First-principles data

| crystal | symmetry | case | expt. | theory | V/N [Å³/atom] |
|---|---|---|---|---|---|
| TaPt₈ | I4/mmm | - | - | PET-OMat-S (machine-learned potential) | 16 |
| Ga6P2As3Sb | P-4m2 | +1% biaxial strain in the (001) plane | - | r²SCAN | 23 |
| YNiSb | P6₃/mmc | - | YNiSb (F-43m): volume = 20.96 Å³/atom (diffraction) | r²SCAN | 21 |
| YScAl₂N₄ | C2/m | - | - | MACE-MPA-0+D3(BJ) (machine-learned potential) | 10 |
| ordered In₀.₈Al₀.₂Sb | I4̄m2 | - | - | GAM | 37 |
| Hf3TiCN3 | P4/mmm | - | - | r2SCAN+D3(BJ)-ATM+SOC | 11 |
| RbNCO | R3m | - | - | LAK | 22 |
| ZrSnS₄ | I4̄ | - | - | r²SCAN | 30 |
| Co₂HfSi₂ | I4/mmm | ε_biax = -1% in the (110) plane | - | r²SCAN | 13 |
| Mo₂IrCuAl₂ | F222 | - | - | PET-OMAD-S (machine-learned potential) | 15 |
| MnAu₂Ga | Fm3̄m | - | - | r2SCAN+rVV10 | 16 |
| CuAg₂C₃N₃S₃ | Cm | ε_biax = +2.4% in the (001) plane | - | HSE06 | 22 |